When rhombohedral I₆Na₂Re (R-3, no. 148) is calculated with rev-vdW-DF2, the volume is 36 Å³ per atom.
When a 2D sheet of hexagonal boron nitride (P-6m2, no. 187) (2 layers) is calculated with PET-OMat-S (machine-learned potential) (remark: doubtful: it includes the strain energy of another functional's geometry), the cleavage energy is -0.1 J/m².
When trigonal HfSSe (P3m1, no. 156) is calculated with r2SCAN+rVV10, the volume is 24 Å³ per atom.
When the (10-11) facet of rhombohedral AlCu₄ (R-3m, no. 166) (6.8 Å film) is calculated with LDA, the density of states within about 0.2 eV of the Fermi level is 0.311 states/eV per atom.
We ran GGA-PBE on the (11-20) facet of rhombohedral C₂ScTa (R-3m, no. 166) (7.9 Å film) and found that its density of states within about 0.2 eV of the Fermi level is 0.345 states/eV per atom.
When the (110) facet of cubic aluminium antimonide (8.7 Å film) is calculated with TPSS, the electron affinity is 4.2 eV. Experimentally, it has an electron affinity of 3.65 eV (single crystal, (110) face, photoelectric threshold minus gap).
When cubic CoFe (Pm-3m, no. 221) is calculated with PET-OMat-S (machine-learned potential), the energy of mixing from Fe and Co in the Im-3m structure is -110.0 meV/atom.
We ran HSE on a F-on-O substitution (site 2 of 2) in tetragonal strontium titanium trioxide (P4/mbm, no. 127) (1 in 18) and found that its computed widest gap near the Fermi level is 3.224 eV and its computed gap between filled and empty levels is 0.000 eV. As measured, undoped SrTiO3 (perovskite) has a band gap of 3.2 eV (approximate value).
We ran GGA-PBEsol on the (010) facet of orthorhombic GeO₄Si (Pmn2₁, no. 31) (8.7 Å film) and found that its surface energy is 0.9 J/m².
When monoclinic Al₂Cu (P2/m, no. 10) is calculated with EAM (force field), the volume is 15 Å³ per atom. Measurements on Al2Cu (I4/mcm) find a volume of 14.96 Å³/atom (diffraction).
When the (010) facet of orthorhombic MnO₄Ru (Cmmm, no. 65) (12.8 Å film) is calculated with MACE-MPA-0 (machine-learned potential), the surface energy is 0.3 J/m².
We ran GGA-PBE on rhombohedral PtTe (R-3m, no. 166) (under +1% of biaxial strain in the (0001) plane) and found that its density of states within about 0.4 eV of the Fermi level is 0.480 states/eV per atom.
When orthorhombic C₄GeSi₅ (Imm2, no. 44) is calculated with MACE-MPA-0 (machine-learned potential), the shear modulus (Hill average) is 96.24 GPa, the Young's modulus (Hill average) is 244.6 GPa, the Poisson's ratio (Hill average) is 0.271 and the Vickers hardness (empirical estimate) is 14.53 GPa.
When the (100) facet of orthorhombic MoN₂W (Imm2, no. 44) (5.7 Å film) is calculated with PET-OMAD-S (machine-learned potential), the surface energy is 1.9 J/m².
When the (001) facet of orthorhombic palladium monosilicide (12.2 Å film) is calculated with GGA-PBE, the density of states within about 0.2 eV of the Fermi level is 0.394 states/eV per atom.
When Hf2Ag (I4/mmm) is calculated with PET-OMat-S (machine-learned potential), the volume is 21 Å³ per atom.